| crystal | space group | system | method | remark | result | experimental value |
|---|---|---|---|---|---|---|
| Al5P4Sb | No. 160 | - | HSE06 hybrid DFT | - | computed widest gap near the Fermi level 0.552 eV; computed gap between filled and empty levels 0.552 eV | - |
| TcCs2Br4I2 | No. 139 | (100) surface plane, thickness t = 11.7 Å | r2SCAN meta-GGA | - | mean distance to the nearest neighbour 2.844 Å; distance between the film's outermost nuclei 11.36 Å; shortest distance between two atoms 2.502 Å | - |
| Au4Y2Mg3 | No. 164 | - | HSE06 hybrid DFT | doubtful: it includes the strain energy of another functional's geometry | formation energy -0.7 eV per atom | - |
| Li3Cs2I5 | No. 12 | - | r2SCAN+D3(BJ)-ATM | doubtful: it includes the strain energy of another functional's geometry | formation energy -1.7 eV per atom | - |
| FeLa3C3 | No. 63 | (001) surface plane, thickness t = 13.6 Å | DFT (PBEsol) | - | density of states within about 0.2 eV of the Fermi level 0.698 states/eV per atom; spin polarisation near the Fermi level 2.31 %; largest spin moment on one atom 0.583 μB | - |
| Cd3S2Te | Imm2 | - | EV93 | - | computed band gap 1.2 eV | - |
| Rh5Ru4 | No. 139 | - | DFT (PBEsol) | without LO-TO splitting | highest zone-center phonon frequency 261 cm⁻¹ | - |
| TlCaI3 | No. 11 | 2D sheet, 4-layer-thick film | vdW-DF-cx | - | electron affinity 2.6 eV | - |
| Au3Te6BrCl2 | No. 1 | - | BEEF-vdW | - | energy of mixing from AuTe2Cl and AuTe2Br in the Cm structure 1.005 meV/atom | - |
| Fe4Pt2Pd2Ni | C2/m | (100) surface, 10.7 Å film | HSE06 hybrid DFT | doubtful: it includes the strain energy of another functional's geometry | surface energy 1.9 J/m² | - |
| Al3GaAs4 | No. 121 | neutral gallium-on-aluminum antisite (Ga_Al) (site 2 of 2), 32-site supercell | HSE06 hybrid DFT | doubtful | computed widest gap near the Fermi level 2.062 eV | undoped Ga0.25Al0.75As (alloy, F-43m): band gap 2.0 eV (300 K, indirect, Schottky barrier photoresponse) |
| Ga2Mo2C | No. 194 | germanium incorporated on the gallium sublattice (Ge_Ga), substitution level 1/16 | DFT (PBEsol) | - | substitution energy 0.0 eV | - |
| cubic perovskite strontium nickelate | - | cobalt incorporated on the nickel sublattice (Co_Ni), substitution level 1/8 | DFT (PBEsol) | doubtful | substitution energy -1.1 eV | - |
| Bi3CuO6 | No. 10 | - | DFT (PBEsol) | - | bulk modulus 96 GPa | - |
| ThNiSi | I41md | - | r2SCAN meta-GGA | - | lattice constant a 4.085 Å; lattice constant c 13.95 Å; density 9.095 g/cm³; mean distance to the nearest neighbour 2.562 Å; shortest distance between two atoms 2.329 Å | a = 4.07, c = 14.09 Å (polycrystal) |
| ZrCu4Al8 | C2/m | Cd substituting for Al (12-fold site), 1 in 16 | r2SCAN+D3(BJ) | doubtful: it includes the strain energy of another functional's geometry | substitution energy 0.6 eV | - |